Calculated properties

At the HSE06 level, orthorhombic SrPtAuAl$_5$ (1 0 0) (Imm2) (6.2 Å thick film) (remark: doubtful: it includes the strain energy of another functional's geometry) shows a surface energy of 1.2 J m⁻². According to r2SCAN, a neutral Hf-on-Co antisite (Hf$_{Co}$) in orthorhombic Co$_2$HfCSi (Cmcm) (30-atom host supercell, chemical potentials taken from the elemental phases) has an E$_{form}$ of 1.9 eV. At the vdW-DF level, Cd substituting for Li in LiCaSb (Pnma) (1 in 8) (remark: doubtful) shows a computed widest gap in the density of states around E$_F$ of 0.227 eV. According to PBEsol+D3(BJ)-ATM, URhSn (P-62m) has a N(E) within ~0.4 eV of E$_F$ of 1.935 states/eV per atom, a spin polarization P close to the Fermi level of 78.97 % and a largest atomic spin magnetic moment of 1.899 μB. As measured, URhSn (P-62m) has an ordered moment of 2.1 μB (for U, neutron scattering). According to HSE06, orthorhombic germanium(IV) sulfide (1 0 0) (Fdd2) (9.2 Å thick film) has a computed band-gap energy of 2.6 eV. Measurements on bulk GeS2 (amorphous) find an optical gap of 3.07 eV. At the HSE06 level, a substitutional Zr impurity at the Ca site (Zr$_{Ca}$) in orthorhombic CaPd$_2$Sb (Pnma) (1/8 substitution) shows a N(E) within ~0.4 eV of E$_F$ of 0.232 states/eV per atom. At the HSE06 level, the (10-10) surface of In2S (P31m) (11.4 Å film) shows a computed band-gap energy of 0.3 eV. According to r2SCAN, a neutral Cu monovacancy (V$_{Cu}$) in cubic TiAgCu$_4$ (F$\bar{4}$3m) (cell size N$_{atoms}$ = 24) has an average outward relaxation of the first-neighbor shell around the defect of -0.102 Å and a maximum displacement of a host atom from its unrelaxed position of 0.117 Å. At the PBEsol level, a substitutional Al impurity at the In site (Al$_{In}$) in trigonal La$_3$RhIn$_3$Si$_2$ (P31m) (1/9 substitution) shows a N(E) within ~0.4 eV of E$_F$ of 0.465 states/eV per atom. According to PBEsol, monoclinic Ge$_5$Se$_6$ (C2/m) has a mean nearest-neighbour (NN) distance of selenium for a coordination number of 5 of 2.713 Å. At the HSE06 level, tetragonal Ti$_4$Nb$_3$ (1 0 1) (I4/mmm) (9.7 Å thick film) shows a computed band-gap energy of 0.0 eV. According to r²SCAN+SOC, trigonal SrLaPt$_2$P$_2$ (11$\bar{2}$0) (P$\bar{3}$m1) (8.3 Å thick film) has a N(E) within ~0.2 eV of E$_F$ of 0.568 states/eV per atom. At the MACE-MPA-0 (machine-learned potential) level, rhombohedral Ga$_3$B$_2$NP$_4$ (R3m) shows a c$_{44}$ of 40.64 GPa, a VRH Poisson's ratio of 0.280, an empirically predicted hardness H$_V$ of 6.460 GPa, a longitudinal sound speed in the polycrystalline material of 5.863 km/s, a transverse sound velocity v$_t$ of the polycrystalline aggregate of 3.241 km/s and a θ$_D$ from elastic constants of 435.6 K. At the PBEsol level, Ni6SnSe2 (I4mm) shows a V/N of 14 Å3/atom. According to HSE06, a neutral S monovacancy (V$_{S}$) in rhombohedral Rb$_4$SSe (R$\bar{3}$m) (cell size N$_{atoms}$ = 24) (remark: doubtful) has a computed widest gap in the density of states around E$_F$ of 1.865 eV and a computed highest occupied to lowest unoccupied eigenvalue gap of 0.830 eV. According to revTPSS, a neutral Ga monovacancy (V$_{Ga}$) (6-fold site) in monoclinic Mg$_2$Ga$_3$AlO$_8$ (C2/m) (cell size N$_{atoms}$ = 28) has a total magnetic moment per cell of 3 μB and a largest atomic spin magnetic moment of 0.493 μB. At the rVV10 level, a neutral Pt vacancy (site 1 of 2) in TaPt3Se8 (P-3m1) (36-atom cell) shows a N(E) within ~0.4 eV of E$_F$ of 0.501 states/eV per atom. At the HSEsol level, tetragonal Ca$_2$BiAs (1 1 0) (P4/mmm) (5.0 Å thick film) shows a computed band-gap energy of 0.0 eV. According to PBEsol+DMFT, cubic CoV (1 1 0) (Pm$\bar{3}$m) (10.1 Å thick film) has a computed band-gap energy of 0.0 eV. According to optB88-vdW, a substitutional Sn impurity at the Ga site (Sn$_{Ga}$) (site 1 of 2) in monoclinic CaGa$_4$O$_7$ (C2/c) (1/8 substitution) (remark: doubtful: it includes the strain energy of another functional's geometry) has a ΔE$_{sub}$ of 2.3 eV. According to HSE06, a neutral interstitial O atom (O$_{i}$) in monoclinic Ag$_3$BrI$_2$ (Cm) (30-atom host supercell, chemical potentials taken from the elemental phases) (remark: doubtful: it includes the strain energy of another functional's geometry) has an E$_{form}$ of 1.4 eV. According to r2SCAN, hexagonal LaCmCl$_6$ (P$\bar{6}$) (remark: doubtful) has a CBM effective mass of 7.56 m_0. According to r2SCAN, a neutral Zn monovacancy (V$_{Zn}$) (site 3 of 3) in tetragonal Ca$_2$Zn$_4$Ga$_3$Si (P$\bar{4}$m2) (30-atom host supercell, chemical potentials taken from the elemental phases) has an E$_{form}$ of 0.4 eV. According to PBEsol, rhombohedral Mg$_2$BiN (R$\bar{3}$m) has a V/N of 17 Å3/atom. According to r2SCAN, monoclinic Lu$_2$TaNbO$_8$ (P2) has a heat of formation of -3.5 eV per atom. At the PBEsol level, a neutral Zr monovacancy (V$_{Zr}$) in hexagonal Zr$_2$PtGa$_3$ (P6$_3$/mmc) (36-atom host supercell, chemical potentials taken from the elemental phases) shows an E$_{form}$ of 2.3 eV. At the r²SCAN+D3(BJ) level, Ga substituting for Al (site 2 of 3) in InAl3Te4 (P63mc) (1 in 18) shows a lattice parameter along the a axis of 4.130 Å, a cell parameter along the c axis of 34.96 Å, an avg. dopant–NN distance (4 neighbors) of 2.651 Å and a relative variation of the volume per atom of -0.154 %. According to HLE17, tetragonal MnPd$_4$ (0 0 1) (I4/m) (3.9 Å thick film) (remark: not the ground state) has a N(E) within ~0.2 eV of E$_F$ of 0.349 states/eV per atom, a spin polarization P close to the Fermi level of 11.60 % and a largest atomic spin magnetic moment of 4.419 μB. At the PBEsol level, hexagonal LaPtPdIn (P$\bar{6}$m2) shows a lowest zone-centre optic mode frequency (negative when imaginary) of 49.29 cm^-1. According to rev-vdW-DF2, trigonal Pt$_2$S$_2$SeTe (P3m1) has a N(E) within ~0.4 eV of E$_F$ of 0.231 states/eV per atom. According to r²SCAN+SOC, a substitutional Sb impurity at the P site (Sb$_{P}$) in monoclinic WPO$_5$ (C2/c) (1/4 substitution) has a ΔE$_{sub}$ of 3.2 eV. According to HSE12, a film, in (110) orientation, of Sc$_2$PdCu$_2$ (around 12 Å in thickness, indices relative to the ordered structure's axes, outermost Cu exchanged for Ag) has a N(E) within ~0.2 eV of E$_F$ of 0.406 states/eV per atom.